DFT results

compound  symmetry  system  experiment  method  remark  result
Sr2Sb2O2S3  C2/m  -1.2% isotropic strain within the (001) plane  unstrained Sr2Sb2O2S3 (P21/c): band gap = 2.44 eV (powder, diffuse reflectance)  GW (G0W0@r²SCAN)  -  calculated band gap 1.97 eV
In6P2As3Sb  P-4m2  -  -  PET-OMAD-S+D3(BJ) (machine-learned potential)  -  lowest optical phonon at the zone centre (negative if imaginary) 32.32 cm⁻¹
NiC2N2SeS  Cm  +1.5% uniaxial strain along [010]  -  rVV10  -  lowest optical phonon at the zone centre (negative if imaginary) 102.9 cm⁻¹
Sc2NS  R-3m  -  -  SevenNet-l3i5 (machine-learned potential)  -  bulk modulus 122 GPa
Ru5NiTi  P4/mmm  -  -  PET-OMat-S (machine-learned potential)  -  bulk modulus 220 GPa
MgHg2PbS4  I-4  -  -  PET-MAD-S 1.6 (machine-learned potential)  -  formation energy -0.62 eV/atom
Nb4AuC2S  P-6m2  -  -  GGA-PBEsol  without LO-TO splitting  highest zone-center phonon 659 cm-1
YLaSbSe  P2/m  -  -  r²SCAN  -  density 6.027 g/cm³; mean distance to the nearest neighbour 3.060 Å; lattice constant a 7.527 Å; lattice constant b 4.386 Å; lattice constant c 7.594 Å; β of the conventional cell 109.6 °
Ge4CuSSe4  R3m  -  -  r²SCAN  doubtful: it relaxed to a cell whose proportions differ from the given one's by over 8%  density of states within about 0.2 eV of the Fermi level 0.225 states/eV per atom; shear modulus (Hill average) 12.16 GPa; Young's modulus (Hill average) 32.09 GPa; elastic constant C11 93.71 GPa; elastic constant C12 43.11 GPa; elastic constant C13 19.86 GPa
V4CN3  Cmm2  -  -  GGA-PBEsol  without LO-TO splitting  highest zone-center phonon 690 cm-1
MnVCs2F6  Fm-3m  -  -  HSE06  -  largest spin moment on one atom 4.516 μB
SnGaMg2  I4/mmm  -  -  SCAN+rVV10  -  volume 20.7 Å³/atom
Hg6S5Se  P31m  -  -  Stillinger-Weber (force field)  -  shear modulus (Hill average) 23.23 GPa; Young's modulus (Hill average) 62.30 GPa; elastic constant C11 98.11 GPa; elastic constant C12 51.42 GPa; elastic constant C13 46.59 GPa; elastic constant C33 102.9 GPa
AlCu2Pt  P4/mmm  in the NiCu2Al lattice  -  r²SCAN  -  calculated band gap 0.00 eV
B4AlN2As3  R3m  -  -  r²SCAN  -  volume 11.7 Å³/atom
Cu3SbSe4  P-43m  on the lattice of Cu3AsSe4  unstrained Cu3SbSe4 (I-42m): band gap = 0.31 eV  GGA-PBEsol  -  calculated band gap 0.00 eV
Ga2InPSb2  P3m1  in the InGa2PAs2 lattice  -  r²SCAN  -  calculated band gap 0.00 eV
AlB2N2P  I-4m2  -  -  mBJ  -  calculated smallest direct gap 2.275 eV
Zn3PbTe4  P-43m  -  -  AM05+U  without LO-TO splitting  highest zone-center phonon 156 cm-1
Ca2SeF2  I4/mmm  -  -  Hartree-Fock+SOC  -  calculated band gap 9.72 eV
chalcopyrite AlCuTe2  -  +1.5% isotropic strain within the (100) plane  unstrained AlCuTe2 (I-42d): band gap = 2.06 eV  GGA-PBEsol  -  calculated band gap 1.06 eV
InTi2N  R-3m  -  InTi2N (Cr2AlC type, P63/mmc): band gap = 0 eV (a metal, no gap)  optB88-vdW  -  calculated band gap 0.00 eV
Ti3TaSb2P2  P3m1  -  -  HSE06  -  calculated band gap 0.00 eV
RbCeS2  R-3m  -  volume = 29.77 Å³/atom (293 K, diffraction)  GGA-PBEsol  -  volume 28.5 Å³/atom
beta-Ga2O3  C2/m  biaxially strained by +2.4% in the (100) plane, cell otherwise fixed  unstrained Ga2O3 (β, C2/m): smallest direct gap = 4.9 eV (ARPES)  B3PW91  -  calculated smallest direct gap 4.039 eV
VCs3O4  Imm2  -  -  r²SCAN  -  density 4.459 g/cm³; mean distance to the nearest neighbour 2.141 Å; lattice constant a 6.350 Å; lattice constant b 8.859 Å; lattice constant c 6.799 Å; mean distance from the Cs site to its first shell of neighbours 2.972 Å
CuIrHf  Cmcm  +1.6% isotropic strain within the (010) plane  -  HSE12+SOC  -  density of states within about 0.2 eV of the Fermi level 0.364 states/eV per atom; energy relative to the unstrained cell 6.758 meV/atom; mean in-plane stress, positive in tension 4.193 GPa
AlGaLi2O4  I-4  -  -  r²SCAN  doubtful  hole mass (harmonic mean over directions) 3.460 m_e
Sr2MnSnO6  I4/m  -1.2% biaxial strain in the (001) plane  -  GGA-PBEsol  -  volume 11.8 Å³/atom
TiVW2  Cmmm  -  -  BEEF-vdW  -  density of states within about 0.2 eV of the Fermi level 1.250 states/eV per atom; mean Fermi velocity 3.405 10⁵ m/s
Ag3InGa2O6  C2/m  -  -  GGA-PBEsol  -  bulk modulus 143 GPa
NiCu2SiO4  P2/m  [001] axis strained uniaxially by -1.6%  -  GGA-PBEsol  -  magnetic moment 0.25 μB/atom